Calculated properties

CaZn$_{12}$ intermetallic (#139), no spin
functional: DFT (r2SCAN)
atomic volume: 15.4 A^3/atom

scandium vanadium oxide Sc$_{7}$V$_{9}$O$_{24}$ (#1), neutral Va$_\text{O}$, O-rich
functional: DFT (r2SCAN)
formation energy E$_{f}$: 5.63 eV

Sr5Sn2As6 (Pbam), carriers: electrons
functional: hybrid DFT (HSE06)
HSE06 minimum same-k energy spacing from the lowest conduction band to the next near the conduction band minimum (up to 5 eV): 0.34 eV

niobium nitride Nb$_{3}$N$_{2}$ (#71)
functional: DFT (r2SCAN)
atomic volume: 12.4 A^3/atom

calcium hafnium tantalum oxide Ca$_{23}$Hf$_{4}$TaO$_{32}$ (#65)
functional: DFT (r2SCAN)
density: 4.51 g cm⁻³
formation energy with respect to competing phases: 71 meV/atom
atomization energy per atom: 6.14 eV atom⁻¹

zirconium tantalum sulfide ZrTaS$_{4}$ (#10)
functional: rev-vdW-DF2
formation energy: -1.35 eV atom⁻¹

ThSbSe(1 0 1) slab (#129)
functional: DFT (r2SCAN)
work function: 4.00 eV

magnesium tin oxide Mg$_{3}$Sn$_{2}$O$_{7}$ (#36)
functional: r2SCAN+U, scaled to measurement
Mn²⁺ luminescence energy from r2SCAN+U: 1.86 eV

hexagonal zinc telluride (#186), Cl$_\text{i}$
functional: the study of a defect in DD-RSH-CAM (with r2SCAN+rVV10's lattice and size correction)
E$_{C}$ − E$_{D}$ (DD-RSH-CAM): 2.18 eV
defect acceptor ionization energy E$_{A}$ − E$_{V}$ from DD-RSH-CAM: 0.65 eV
deepest defect level from the nearest band edge (DD-RSH-CAM): 0.65 eV

nickel rhodium telluride NiRhTe$_{4}$ (#12)
functional: DFT (r2SCAN)
formation energy: -0.34 eV atom⁻¹

Sc3Al2B2 (Cmmm)
functional: r2SCAN+rVV10
formation energy: -0.65 eV atom⁻¹

Rb4MgF6 (R-3c)
functional: hybrid DFT (HSE06)
computed E$_{gap}$: 7.85 eV

scandium carbodiimide (#167)
functional: hybrid DFT (HSE06)
net magnetic moment μ: 0.00 μB per atom

hafnium phosphide Hf$_{36}$P (#164), no spin
functional: DFT (r2SCAN)
atomic volume: 22.3 A^3/atom

Tm$_{6}$Fe$_{2}$Tl intermetallic (#71)
functional: DFT (r2SCAN)
remark: 4f moments left out
maximum atomic magnetic moment μ$_{max}$: 2.29 μB
magnetic polarization J: 0.12 T
abs((N_↑ − N_↓)/(N_↑ + N_↓)) at E$_{F}$: 13 %
energy change from FM to the most stable non-FM ordering: 9 meV per magnetic atom

cadmium zinc sulfide CdZn$_{3}$S$_{4}$ (#121)
functional: hybrid DFT (HSE06)
computed E$_{gap}$: 2.94 eV
experimental value: Cd0.25Zn0.75S (alloy, P63mc): band gap = 3.2 eV (film, optical absorption)

LaB$_{2}$O$_{4}$Cl (#2)
functional: hybrid DFT (HSE06)
computed smallest direct gap: 6.69 eV

Ag$_{2}$SiS$_{3}$ (#36)
functional: r2SCAN+rVV10
atomic volume: 20.9 A^3/atom

CaNiIn$_{2}$ intermetallic (#63)
functional: DFT (r2SCAN)
atomic volume: 21.0 A^3/atom

monoclinic lithium metatitanate
functional: r2SCAN+rVV10
atomic volume: 8.7 A^3/atom
experimental value: volume = 8.86 Å³/atom (diffraction)

titanium tin oxide TiSn$_{7}$O$_{16}$ (#71)
functional: DFT (r2SCAN)
high-frequency dielectric constant ε$_{∞}$ (r2SCAN): 4.37

Sr6SnO8 (Fm-3m)
functional: evGW0 from r2SCAN
E$_{g}$^dir (evGW₀): 4.95 eV

Er$_{2}$GaAl$_{3}$ intermetallic (#166), (01$\bar{1}$2) surface
functional: DFT (r2SCAN)
surface energy per unit area: 1.49 J/m^2

IrF3 (R-3c)
functional: hybrid DFT (HSE06)
computed smallest direct gap: 3.44 eV
computed electronic band gap E$_{g}$ with SOC included: 3.18 eV